Calculated properties

* Zr3In (P63/mmc, #194): MACE-MPA-0 (machine-learned potential) (remark: without LO-TO splitting) maximum zone-center phonon frequency (no LO-TO splitting) 141 1/cm
* CsCl-type MnPd, under biaxial strain of +1.2% in the (001) plane: HSE06 (remark: not the ground state) V/N 15.5 Å^3/atom; vs expt.: unstrained MnPd (Pm-3m): volume 15.63 Å³/atom (diffraction)
* Mg2Cd2S2SeTe (Amm2, #38): PET-OMat-S (machine-learned potential) bulk modulus 45 GPa
* K2TiBr4I2 (C2/m): AM05 (remark: doubtful: it includes the strain energy of another functional's geometry) E_f -1.37 eV atom⁻¹
* LaZnGeI (R-3m, #166), under biaxial strain of +2.4% in the (0001) plane: r2SCAN+D3(BJ) E(ε) − E(0) 9.877 meV per atom, average in-plane stress (tensile positive) 2.229 GPa
* W4VB6 (Cmmm, #65), with the lattice vectors of Ta4VB6: r2SCAN DOS within ~0.4 eV of EF 0.412 states/eV per atom
* Co2Pt3Ni2 (R3m, #160): EAM (force field) (remark: without LO-TO splitting) maximum zone-center phonon frequency (no LO-TO splitting) 293 1/cm
* V5Pd (C2/m, #12), under biaxial strain of -0.75% in the (001) plane: HSE06 DOS within ~0.2 eV of EF 0.543 states/eV per atom, E(ε) − E(0) 1.329 meV per atom, average in-plane stress (tensile positive) -2.399 GPa